Simulation summary

We ran r2SCAN meta-GGA on Mg4ThS6 (magnesium thorium sulfide) (#63) and found that its bulk modulus is 76 GPa.
We ran r2SCAN meta-GGA on Hf2Nb9Tc (Pmma) and found that its volume is 18.2 Å³ per atom.
We ran r2SCAN+rVV10 on MgAl4 intermetallic (#164) and found that its formation energy is 0.05 eV per atom.
We ran r2SCAN meta-GGA on the (100) surface of SnGe2Si (I-42d) and found that its surface energy is 1.00 J/m².
We ran r2SCAN+rVV10, from the optical spectrum on NaSc3S4 (sodium scandium sulfide) (#186) and found that its plasma energy of the free electrons is 2.36 eV.
We ran r2SCAN meta-GGA on WRu6Ir (P-6m2) and found that its calculated band gap is 0.00 eV.
Experiment gives CdS (F-43m) a formation enthalpy of -148 kJ/mol (give or take 0.022, at 298 K, by oxide melt solution calorimetry). When hawleyite (cadmium sulphide) is calculated with HSE06 hybrid DFT, the formation energy is -0.77 eV per atom.
We ran Meep, on r2SCAN with the gap of HSE06 on SrHoNiH5 (strontium holmium nickel hydride) (#11) (gap: HSE06, wavelength: 193, period: 100, width: 30, height: 120) and found that its wire-grid extinction ratio at 193 nm is 34.4 dB and its wire-grid transmittance at 193 nm is 35 %.